DFT results

According to PET-OMat-S (machine-learned potential), HgCa₂Sb (Fm-3m) has an elastic constant C11 of 28.89 GPa, an elastic constant C12 of 38.04 GPa and an elastic constant C44 of 16.38 GPa.

At the GFN1-xTB (tight binding) level, Bi₃InTe₃ (R3m) shows an elastic constant C11 of 72.21 GPa, an elastic constant C12 of 42.90 GPa, an elastic constant C13 of 54.90 GPa, an elastic constant C33 of 84.18 GPa and an elastic constant C44 of -4.95 GPa.

According to rigid-ion Morse (force field), ZnCaO₂ (P-4m2) (remark: doubtful: it relaxed to a cell whose proportions differ from the given one's by over 8%) has an elastic constant C11 of 189.4 GPa, an elastic constant C12 of 213.9 GPa, an elastic constant C13 of 60.98 GPa, an elastic constant C33 of 64.33 GPa and an elastic constant C44 of -0.47 GPa.

According to MACE-MPA-0 (machine-learned potential), TaHf₂YO₈ (I-4) has an elastic constant C11 of 325.8 GPa, an elastic constant C12 of 105.6 GPa, an elastic constant C13 of 90.72 GPa, an elastic constant C33 of 276.7 GPa and an elastic constant C44 of 19.52 GPa.

At the PBEsol+D3 level, cuprite (red copper oxide) shows an elastic constant C11 of 125.5 GPa, an elastic constant C12 of 130.4 GPa and an elastic constant C44 of -13.64 GPa. Experimentally, it has a C11 of 121 GPa, a C12 of 105 GPa (cuprite, simple cubic, quoted earlier experiment) and a C44 of 10.9 GPa (cubic).

At the MACE-MPA-0 (machine-learned potential) level, hafnium germanate (P-4m2) shows an elastic constant C11 of 271.9 GPa, an elastic constant C12 of 268.9 GPa, an elastic constant C13 of 64.12 GPa, an elastic constant C33 of 163.2 GPa and an elastic constant C44 of -306.3 GPa.

According to PET-MAD-S 1.6 (machine-learned potential), Pt2CuAu (Fm-3m) has an elastic constant C11 of 137.4 GPa, an elastic constant C12 of 212.5 GPa and an elastic constant C44 of 57.49 GPa.

At the MACE-MPA-0 (machine-learned potential) level, Cu₂Ru₃ (P-3m1) shows an elastic constant C11 of -8.18 GPa, an elastic constant C12 of 424.5 GPa, an elastic constant C13 of 81.29 GPa, an elastic constant C33 of 291.4 GPa and an elastic constant C44 of -33.67 GPa.

At the SevenNet-0 (machine-learned potential) level, TiGe (F-43m) (remark: doubtful: the cell is unstable against strain in DFT) shows an elastic constant C11 of 38.93 GPa, an elastic constant C12 of 40.25 GPa and an elastic constant C44 of -11.44 GPa.

According to PET-MAD-S 1.6 (machine-learned potential), CuTa (P4/nmm) has an elastic constant C11 of 171.6 GPa, an elastic constant C12 of 193.2 GPa, an elastic constant C13 of 118.2 GPa, an elastic constant C33 of 285.2 GPa and an elastic constant C44 of 56.48 GPa.

According to PET-OMAD-S (machine-learned potential), TaAgP₂ (R-3m) has an elastic constant C11 of 121.8 GPa, an elastic constant C12 of 67.04 GPa, an elastic constant C13 of 94.01 GPa, an elastic constant C33 of 208.4 GPa and an elastic constant C44 of 9.30 GPa.

At the LDA level, NbSrSbS₆ (P312) shows an elastic constant C11 of 92.13 GPa, an elastic constant C12 of 65.97 GPa, an elastic constant C13 of 33.67 GPa, an elastic constant C33 of 42.95 GPa and an elastic constant C44 of 15.02 GPa.

According to MACE-MPA-0 (machine-learned potential), BiLiO₂ (R-3m) has an elastic constant C11 of 142.7 GPa, an elastic constant C12 of 79.06 GPa, an elastic constant C13 of 27.62 GPa, an elastic constant C33 of 91.73 GPa and an elastic constant C44 of 16.26 GPa.

At the PET-OMat-S (machine-learned potential) level, Ni₅B (I4/mmm) shows an elastic constant C11 of 189.1 GPa, an elastic constant C12 of 239.5 GPa, an elastic constant C13 of 172.9 GPa, an elastic constant C33 of 233.7 GPa and an elastic constant C44 of 45.30 GPa.

At the GGA-PBEsol level, ZnPbSSe (R3m) (remark: doubtful: the cell is unstable against strain in DFT) shows an elastic constant C11 of 69.24 GPa, an elastic constant C12 of 55.32 GPa, an elastic constant C13 of 17.60 GPa, an elastic constant C33 of 22.17 GPa and an elastic constant C44 of -3.28 GPa.

According to SevenNet-l3i5 (machine-learned potential), Nb₃HfO₈ (P-42m) has an elastic constant C11 of 320.9 GPa, an elastic constant C12 of 159.3 GPa, an elastic constant C13 of 98.50 GPa, an elastic constant C33 of 207.3 GPa and an elastic constant C44 of -17.77 GPa.